With HSE06+D3, we obtain for HfSnS4 [C2/m] (-1.5% biaxial strain in the (100) plane) a calculated minimum direct band gap of 1.916 eV, a strain energy of 5.490 meV per atom and a ⟨σ_∥⟩ (tension positive) of -2.471 GPa.
With evGW0@r2SCAN, we obtain for GaAl4BP6 [Cm, no. 8] (ε_[010] = +2%, uniaxial) a calculated minimum direct band gap of 2.043 eV.
Calculations on In2Al4P3Sb3 [P3m1] (-1% biaxial strain in the (0001) plane) with SCAN0 yield a calculated minimum direct band gap of 1.073 eV.
Calculations on Mg7S2Se2Te3 [R3m, no. 160] with PBEsol yield a calculated minimum direct band gap of 1.378 eV.
With HSE06, we obtain for Ba3AlO4F [I4/mcm, no. 140] a calculated minimum direct band gap of 5.520 eV.
Calculations on Ac2HfN2Se2 [I4/mmm, no. 139] (constrained to the Ac2HfN2S2 lattice) with revPBE0 yield a calculated minimum direct band gap of 2.694 eV and a median optical transition energy of 7.480 eV.
With PBEsol, we obtain for AgBSe2 [I-42d, no. 122] a calculated minimum direct band gap of 1.630 eV.
Calculations on ScInTeS5 [P1] with MS1 yield a calculated minimum direct band gap of 2.057 eV.
With HSE12s, we obtain for sodium beryllium arsenide (NaBeAs) [P63/mmc, no. 194] (ε_biax = +2% in the (10-10) plane) a calculated minimum direct band gap of 1.955 eV.
With HSE06+D3(BJ), we obtain for C13H10N4O5 [C2] a calculated minimum direct band gap of 2.954 eV.
With DSH, we obtain for MgLaNO [Pca21, no. 29] a calculated minimum direct band gap of 3.061 eV.
Calculations on C3H6Cl6Si3 [P-1] (at 0.5 GPa) with HSE06+D3(BJ) yield a calculated minimum direct band gap of 6.722 eV and a harmonic average of the effective mass of holes over crystal directions of 2.658 m_e.
With HSE06, we obtain for AgBC4N4 [P-43m, no. 215] (ε_biax = +1.6% in the (001) plane) a calculated minimum direct band gap of 6.107 eV, a median optical transition energy of 10.56 eV, a strain energy of 0.380 meV per atom and a ⟨σ_∥⟩ (tension positive) of 0.199 GPa.
With PBEsol0, we obtain for CdZn5Se2Te4 [P3m1, no. 156] (constrained to the MgZn5Se2Te4 lattice) a calculated minimum direct band gap of 1.789 eV.
Calculations on LiVRhTl [F-43m] (on the lattice of LiTaRhTl) with HSE06 yield a calculated minimum direct band gap of 0.895 eV.
Calculations on Cu2BiSbS2Cl4 [Amm2, no. 38] with HSE06+D3 yield a calculated minimum direct band gap of 1.575 eV.
With PBEsol, we obtain for ZrSiO4 [I41/amd] (+2% biaxial strain in the (110) plane, other dimensions held) a calculated minimum direct band gap of 4.722 eV.
With GLLB-SC, we obtain for powellite (CaMoO4) (under an applied pressure of 8 GPa) a calculated minimum direct band gap of 5.641 eV. As measured, CaMoO4 (tetragonal scheelite, I41/a) at ambient pressure has a band gap of 4.5 eV (single crystal, optical absorption).
Calculations on C2H7N3Se2 [P-1, no. 2] with DD-r2SCANH yield a calculated minimum direct band gap of 2.428 eV.
With PBEsol, we obtain for hexagonal Al4SiC4 (+2% [0001] uniaxial strain, lateral dimensions fixed) a calculated minimum direct band gap of 1.686 eV. Experiment gives unstrained Al4SiC4 (hexagonal wurtzite-type Al4SiC4, P63mc) a smallest direct gap of 3.2 eV (phase modulated spectroscopic ellipsometry).
With rVV10, we obtain for CF3I [Cmce, no. 64] (under an applied pressure of 1.5 GPa) a calculated minimum direct band gap of 3.030 eV.
Calculations on CsRb3Na2Li2Te4 [Fmm2, no. 42] with r²SCAN yield a calculated minimum direct band gap of 2.736 eV.
With HSE06, we obtain for strontium magnesium chromium oxide (SrMgCr2O8) [I-4m2, no. 119] a calculated minimum direct band gap of 3.853 eV.
Calculations on CSe2 [Pa-3, no. 205] (under an applied pressure of 0.5 GPa) with GW (G0W0@PBE) yield a calculated minimum direct band gap of 4.135 eV.
With r2SCAN+rVV10+SOC, we obtain for lithium uranium oxide (Li4UO5) [I4/m, no. 87] a calculated minimum direct band gap of 2.012 eV.
With LDA, we obtain for tin bismuth niobium oxide (Sn2BiNbO6) [R3, no. 146] (ε_[11-20] = +4.5%, uniaxial) a calculated minimum direct band gap of 2.370 eV.
Calculations on antiperovskite Sr3SnO (applied [110]–[001] shear of +1.5%) with mBJ (remark: doubtful: the gap is so narrow that the bands may be crossed or inverted) yield a calculated minimum direct band gap of 0.122 eV.
With LDA, we obtain for lead magnesium selenide (Pb2MgSe3) [Immm, no. 71] (ε_biax = +3% in the (001) plane) a calculated minimum direct band gap of 0.913 eV.
With DD-RSH-CAM, we obtain for CsKSF6 [P312, no. 149] (constrained to the CsKSeF6 lattice) a calculated minimum direct band gap of 8.452 eV and a median optical transition energy of 14.90 eV.
With rev-vdW-DF2, we obtain for lanthanum aluminum chloride (LaAlCl6) [C2, no. 5] (remark: doubtful: two programs disagree under rev-vdW-DF2) a calculated minimum direct band gap of 4.086 eV.
With GW (G0W0@HSE06), we obtain for Pb3ZnSSe3 [Amm2] (at 1 GPa) a calculated minimum direct band gap of 0.898 eV.
With HSE06, we obtain for Mg4Ge3Se5Te2 [R3m] (-3% biaxial strain in the (0001) plane, other dimensions held) a calculated minimum direct band gap of 1.446 eV, a strain energy of 20.17 meV per atom and a ⟨σ_∥⟩ (tension positive) of -5.018 GPa.